{"formula": "calcium diantimonide", "sg": "P21/m, no. 11", "xc": "r2SCAN", "ρ(300 K) [μΩ·cm]": 170.0}
{"formula": "kagome FeSn", "sg": "P6/mmm", "xc": "PBEsol", "ρ(300 K) [μΩ·cm]": 30.0, "experiment": "resistivity 75 μΩ cm (single crystal, along c, 295 K, low end of the abstract's range over current directions)"}
{"formula": "Zr6ON", "sg": "R-3", "xc": "r2SCAN", "ρ(300 K) [μΩ·cm]": 63.0}
{"formula": "YNi4Si", "sg": "Cmmm, no. 65", "xc": "r2SCAN", "ρ(300 K) [μΩ·cm]": 15.0}
{"formula": "tantalum disilicide", "sg": "I4/mmm, no. 139", "xc": "PBEsol with spin–orbit coupling", "ρ(300 K) [μΩ·cm]": 10.0, "experiment": "TaSi2 (hexagonal, P6222): resistivity 46.1 μΩ cm"}
{"formula": "4H-silver", "xc": "r2SCAN", "ρ(300 K) [μΩ·cm]": 1.9, "experiment": "Ag (Fm-3m): resistivity 1.62 μΩ cm (300 K, conductivity)"}
{"formula": "ZrAl3-type MnPd3", "xc": "PBEsol", "ρ(300 K) [μΩ·cm]": 17.0}
{"formula": "hexagonal Ni3Sn", "xc": "r2SCAN", "ρ(300 K) [μΩ·cm]": 12.0, "experiment": "resistivity 6.5 μΩ cm (single crystal, 300 K, resistivity with current along c)"}
{"formula": "Sc4Ir7Si6", "sg": "Im-3m, no. 229", "xc": "r2SCAN", "ρ(300 K) [μΩ·cm]": 47.0}
{"formula": "YTaB4", "sg": "P6/mmm", "xc": "r2SCAN", "ρ(300 K) [μΩ·cm]": 8.2}
{"formula": "Hf4GaGe", "sg": "I422, no. 97", "xc": "r2SCAN", "ρ(300 K) [μΩ·cm]": 31.0}
{"formula": "Sr10Si10O", "sg": "Immm, no. 71", "xc": "r2SCAN", "ρ(300 K) [μΩ·cm]": 390.0}
{"formula": "MnFe3Co4", "sg": "Im-3m", "xc": "PBEsol", "ρ(300 K) [μΩ·cm]": 4.1}
{"formula": "YPt2B", "sg": "P6222, no. 180", "xc": "r2SCAN", "ρ(300 K) [μΩ·cm]": 68.0}
{"formula": "Nb3Mo5", "sg": "Im-3m, no. 229", "xc": "r2SCAN", "ρ(300 K) [μΩ·cm]": 4.6}
{"formula": "Ir2ZrIn", "sg": "I4/mmm, no. 139", "xc": "r2SCAN", "ρ(300 K) [μΩ·cm]": 8.8}
{"formula": "LaGe", "sg": "Cmcm", "xc": "r2SCAN", "ρ(300 K) [μΩ·cm]": 66.0, "experiment": "LaGe (Pnma): resistivity 67 μΩ cm (298 K)"}
{"formula": "Y3Ni6Al2", "sg": "Im-3m", "xc": "r2SCAN", "ρ(300 K) [μΩ·cm]": 61.0}
{"formula": "Y3NiPt2Zn3", "sg": "P-62m, no. 189", "xc": "r2SCAN", "ρ(300 K) [μΩ·cm]": 45.0}
{"formula": "CrB-type YGe", "sg": "Cmcm, no. 63", "xc": "r2SCAN", "ρ(300 K) [μΩ·cm]": 28.0, "experiment": "resistivity 79 μΩ cm (298 K)"}
{"formula": "ZrTe4", "sg": "P4/mcc", "xc": "PBEsol with spin–orbit coupling", "ρ(300 K) [μΩ·cm]": 67.0}
{"formula": "bcc magnesium", "xc": "r2SCAN", "ρ(300 K) [μΩ·cm]": 6.4, "experiment": "Mg (HCP, P63/mmc): resistivity 4.5 μΩ cm (298 K)"}
{"formula": "La2Rh2Ga", "sg": "Cmce, no. 64", "xc": "r2SCAN", "ρ(300 K) [μΩ·cm]": 160.0}
{"formula": "IrAl4Ge", "sg": "I41/amd, no. 141", "xc": "r2SCAN", "ρ(300 K) [μΩ·cm]": 17.0}